Crystal	Symmetry	Case	Method	Remark	Result	experimental value
monoclinic Mo1 Se2 Te6 W3	Pm	-1.5% biaxial strain in the (001) plane	r²SCAN+D3(BJ)	-	unit-cell parameter a 6.055 angstrom; unit-cell parameter b 3.393 angstrom; cell length c 14.12 angstrom; calculated density 8.997 g/cm³; mean nearest-neighbour (NN) spacing 2.673 angstrom; smallest first-neighbour distance of tellurium 2.690 angstrom	-
AuO2	Cmcm	-1.5% biaxial strain in the (001) plane	PBE+D3(BJ)	doubtful	unit-cell parameter a 3.037 angstrom; unit-cell parameter b 10.44 angstrom; cell length c 5.062 angstrom; mean nearest-neighbour (NN) spacing 2.011 angstrom; smallest first-neighbour distance of gold 2.008 angstrom; largest Au–ligand distance in the first coordination shell 2.017 angstrom	-
tetragonal Co1 F6 In1 V1	P4$_{2}$nm	-	PBE+U	-	unit-cell parameter a 5.030 angstrom; cell length c 10.12 angstrom	-
rhombohedral As3 P1 Pb6	R-3m	-	PBEsol	-	unit-cell parameter a 9.600 angstrom; cell length c 12.10 angstrom; calculated density 7.733 g/cm³; mean nearest-neighbour (NN) spacing 2.928 angstrom; smallest first-neighbour distance of arsenic 2.989 angstrom; largest As–ligand distance in the first coordination shell 2.992 angstrom	-
hexagonal titanium monoaluminide (TiAl)	P-6m2	-1.6% biaxial strain in the (11-20) plane	PBE	-	unit-cell parameter a 2.864 angstrom; cell length c 4.571 angstrom; calculated density 3.753 g/cm³; mean nearest-neighbour (NN) spacing 2.821 angstrom; smallest first-neighbour distance of titanium 2.821 angstrom; largest Ti–ligand distance in the first coordination shell 2.952 angstrom	unstrained TiAl (P4/mmm): density = 3.91 g/cm³
Ge3Sn3Si2	Cm	at 4.5 GPa	PBE	-	unit-cell parameter a 10.27 angstrom; unit-cell parameter b 4.171 angstrom; cell length c 9.994 angstrom; calculated density 4.887 g/cm³; mean nearest-neighbour (NN) spacing 2.466 angstrom; smallest first-neighbour distance of tin 2.542 angstrom	-
cubic Cl6 Cu1 K2 Sb1	Fm-3m	-	PBEsol	-	unit-cell parameter a 10.14 angstrom; calculated density 3.035 g/cm³; mean nearest-neighbour (NN) spacing 2.685 angstrom	-
CuSbSe2	P4mm	-	PBE+D3(BJ)	-	unit-cell parameter a 4.897 angstrom; cell length c 3.756 angstrom; calculated density 6.326 g/cm³; mean nearest-neighbour (NN) spacing 2.543 angstrom; minimum Cu–neighbor distance d$_{min}$ 2.459 angstrom	-
monoclinic Al13 Os4	C2/m	+0.75% uniaxial strain along [100]	PBE	-	unit-cell parameter a 17.85 angstrom; unit-cell parameter b 4.233 angstrom; cell length c 7.808 angstrom; calculated density 6.956 g/cm³; mean nearest-neighbour (NN) spacing 2.568 angstrom; smallest first-neighbour distance of aluminum 2.494 angstrom	-
TiSTe	-	sheet	r2SCAN	-	unit-cell parameter a 3.611 angstrom; mean nearest-neighbour (NN) spacing 2.536 angstrom; thickness d from the bottommost to the topmost atom 3.064 angstrom; smallest first-neighbour distance of sulfur 2.404 angstrom; largest S–ligand distance in the first coordination shell 2.404 angstrom	-
rutile-type iridium dioxide	-	-1.5% uniaxial strain along [001]	PBEsol	-	unit-cell parameter a 4.492 angstrom; cell length c 3.103 angstrom; calculated density 11.89 g/cm³; mean nearest-neighbour (NN) spacing 1.951 angstrom; smallest first-neighbour distance of oxygen 1.951 angstrom; largest O–ligand distance in the first coordination shell 1.977 angstrom	unstrained IrO2 (P42/mnm): density = 11.7 g/cm³; unstrained IrO2 (rutile, P42/mnm): a = 4.499, c = 3.146 Å
tetragonal N1 P1 Y2	P4/mmm	-	PBE	-	unit-cell parameter a 3.766 angstrom; cell length c 5.359 angstrom; calculated density 4.867 g/cm³; mean nearest-neighbour (NN) spacing 2.663 angstrom	-
delafossite PdCoO2	R-3m	+1% biaxial strain in the (0001) plane	LDA	-	unit-cell parameter a 2.815 angstrom; cell length c 17.39 angstrom; calculated density 8.238 g/cm³; mean nearest-neighbour (NN) spacing 1.897 angstrom; smallest first-neighbour distance of cobalt 1.875 angstrom; largest Co–ligand distance in the first coordination shell 1.875 angstrom	unstrained PdCoO2 (3R delafossite, R-3m): a = 2.83, c = 17.73 Å (300 K)
PtNiSi2	Pmc21	at 5 GPa	PBEsol	-	unit-cell parameter a 3.419 angstrom; unit-cell parameter b 5.731 angstrom; cell length c 5.306 angstrom; calculated density 9.901 g/cm³; mean nearest-neighbour (NN) spacing 2.300 angstrom; smallest first-neighbour distance of silicon 2.274 angstrom	-
Nd6Hf3Cr4Ni	P63/mmc	-	PBE	-	unit-cell parameter a 9.005 angstrom; cell length c 9.260 angstrom	-
LuTaO4	P-4m2	at 15 GPa	PBEsol	-	unit-cell parameter a 3.479 angstrom; cell length c 5.129 angstrom; calculated density 11.23 g/cm³; mean nearest-neighbour (NN) spacing 2.064 angstrom; smallest first-neighbour distance of tantalum 2.006 angstrom; largest Ta–ligand distance in the first coordination shell 2.006 angstrom	LuTaO4 (phase not stated) at ambient pressure: density = 9.75 g/cm³
tetragonal Al4 Ni4 Y1 Zn4	I4/mmm	-	PBE	-	unit-cell parameter a 8.625 angstrom; cell length c 4.974 angstrom	-
HfZr3O8	I-42m	+1.6% biaxial strain in the (110) plane	PBE	-	unit-cell parameter a 5.120 angstrom; cell length c 10.70 angstrom; calculated density 6.872 g/cm³; mean nearest-neighbour (NN) spacing 2.062 angstrom; smallest first-neighbour distance of hafnium 2.040 angstrom; largest Hf–ligand distance in the first coordination shell 2.061 angstrom	-
rhombohedral gallium(III) phosphide (GaP)	R-3m	+0.75% biaxial strain in the (0001) plane	PBEsol	-	unit-cell parameter a 3.856 angstrom; cell length c 19.02 angstrom; calculated density 4.096 g/cm³; mean nearest-neighbour (NN) spacing 2.293 angstrom; smallest first-neighbour distance of gallium 2.380 angstrom; largest Ga–ligand distance in the first coordination shell 2.449 angstrom	unstrained GaP (cubic, F-43m): density = 4.138 g/cm³ (300 K)
trigonal Hg2 S1 Se1	P3m1	+2% biaxial strain in the (0001) plane	PBEsol	-	unit-cell parameter a 4.337 angstrom; cell length c 6.841 angstrom; calculated density 7.634 g/cm³; mean nearest-neighbour (NN) spacing 2.599 angstrom; smallest first-neighbour distance of selenium 2.656 angstrom; largest Se–ligand distance in the first coordination shell 2.684 angstrom	-
O3-NaScO$_{2}$	R-3m	+2.4% uniaxial strain along [0001]	PBE	-	unit-cell parameter a 3.178 angstrom; cell length c 16.83 angstrom; calculated density 3.384 g/cm³; mean nearest-neighbour (NN) spacing 2.236 angstrom; smallest first-neighbour distance of oxygen 2.152 angstrom; largest O–ligand distance in the first coordination shell 2.152 angstrom	unstrained NaScO2 (R-3m): a = 3.166, c = 16.27 Å (diffraction)
orthorhombic O9 Pb3 Ti1 Zr2	Amm2	-	PBE	-	unit-cell parameter a 4.093 angstrom; unit-cell parameter b 5.819 angstrom; cell length c 17.93 angstrom; calculated density 7.747 g/cm³; mean nearest-neighbour (NN) spacing 2.064 angstrom; smallest first-neighbour distance of zirconium 1.995 angstrom	-
tetragonal Ca1 O2 Os1 S1	P4/mmm	-	PBE	-	unit-cell parameter a 3.845 angstrom; cell length c 5.305 angstrom; calculated density 6.233 g/cm³; mean nearest-neighbour (NN) spacing 2.228 angstrom	-
δ-molybdenum mononitride	P6$_{3}$mc	+2% biaxial strain in the (0001) plane	PBE	-	unit-cell parameter a 5.868 angstrom; cell length c 5.595 angstrom; calculated density 8.755 g/cm³; mean nearest-neighbour (NN) spacing 2.157 angstrom; smallest first-neighbour distance of molybdenum 2.145 angstrom; largest Mo–ligand distance in the first coordination shell 2.241 angstrom	unstrained MoN (hexagonal, P63mc): a = 5.725, c = 5.608 Å (superstructure cell with doubled axes); unstrained MoN (phase not stated): density = 9180 kg/m³, or 9.18 g/cm³